rev-vdW-DF2 predicts that cubic CsCaIrH6 in F-43m has a volume of 14.5 Å³/atom.

r²SCAN predicts that Ag4In in C2/m has a volume of 18.1 Å³/atom.

GGA-PBEsol gives tetragonal CoAl4 in I4/m a volume of 13.9 Å³/atom.

rSCAN gives Sc2InN3 in P-3m1 (-0.5% uniaxial strain along [0001]) a volume of 11.8 Å³/atom.

r²SCAN gives Si7C in P-4m2 (at 5 GPa) a volume of 16.7 Å³/atom.

WC gives tetragonal La2O in P4/mmm a volume of 22.2 Å³/atom.

HISS+SOC predicts that cubic WAl3 in Pm-3m has a volume of 14.9 Å³/atom.

GGA-PBEsol gives ZrTa5C6 in P-3m1 a volume of 11.2 Å³/atom.

PET-OMat-S (machine-learned potential) predicts that tetragonal TaV4Mo3 in P4/mmm has a volume of 14.8 Å³/atom.

WC predicts that trigonal Ba2Au in P-3m1 has a volume of 45.1 Å³/atom.

In the lab, TiPd3 (Pm-3m) shows a volume of 13.94 Å³/atom (diffraction). SCAN predicts that L12 TiPd3 has a volume of 14.6 Å³/atom.

SevenNet-l3i5 (machine-learned potential) gives monoclinic Li2SnGeSe4 in Cm a volume of 26.0 Å³/atom.

r2SCAN+D3(BJ) predicts that orthorhombic K2CuI in Cmcm has a volume of 37.8 Å³/atom.

r²SCAN predicts that tetragonal Ta4Nb2Mo5W in I4/mmm has a volume of 16.7 Å³/atom.

r2SCAN+SOC gives orthorhombic SnPb5Si2 in Amm2 a volume of 34.8 Å³/atom.

r²SCAN predicts that monoclinic Ga2SeTe2 in Cc (-1.5% equibiaxial strain in (010)) has a volume of 29.7 Å³/atom.

BLYP predicts that rhombohedral HfSi5C6 in R3 (+3% equibiaxial strain in (0001)) has a volume of 12.2 Å³/atom.

r2SCAN+rVV10 predicts that WNi2 in Immm has a volume of 12.0 Å³/atom.

GGA-PBEsol predicts that orthorhombic AgCu2PS4 in Pmn21 (uniaxial [010] strain of +2.4%) has a volume of 18.1 Å³/atom.

PET-OMat-S (machine-learned potential) gives Hf3Pd in P4/mmm a volume of 20.1 Å³/atom.

GGA-PBEsol predicts that trigonal TaV2Pd9 in P-3m1 has a volume of 14.5 Å³/atom.

PET-MAD-S 1.6 (machine-learned potential) predicts that hexagonal GaB2 in P6/mmm has a volume of 9.6 Å³/atom.

HSEsol+SOC predicts that La3In2 in Immm (-1.2% biaxial strain in the (010) plane) has a volume of 30.5 Å³/atom.

GGA-PBEsol gives tetragonal Rh2IrAl3 in P4/mmm a volume of 13.2 Å³/atom.

PET-OMat-S+D3(BJ) (machine-learned potential) predicts that BeInAlTeSe3 in P1 has a volume of 25.2 Å³/atom.

r²SCAN gives monoclinic CdInGaSe2Te2 in C2 (uniaxial [001] strain of +2.4%) a volume of 31.7 Å³/atom.

GGA-PBEsol gives tetragonal AgGaGe5 in P4/mmm a volume of 19.0 Å³/atom.

Measurements on In2Te3 (F-43m) find a volume of 35.18 Å³/atom (diffraction). DFT-LDA gives In2Te3 in I41md a volume of 39.2 Å³/atom.

DFT-LDA predicts that Ti6In2O in P4/mmm has a volume of 15.2 Å³/atom.

PET-OMAD-S (machine-learned potential) predicts that Cd2STe in Pmn21 (at 1.5 GPa) has a volume of 28.2 Å³/atom.

DFT-LDA gives trigonal BaSr2Sb2 in P-3m1 a volume of 37.7 Å³/atom.

r²SCAN predicts that trigonal RaSr2S3 in P-3m1 has a volume of 30.3 Å³/atom.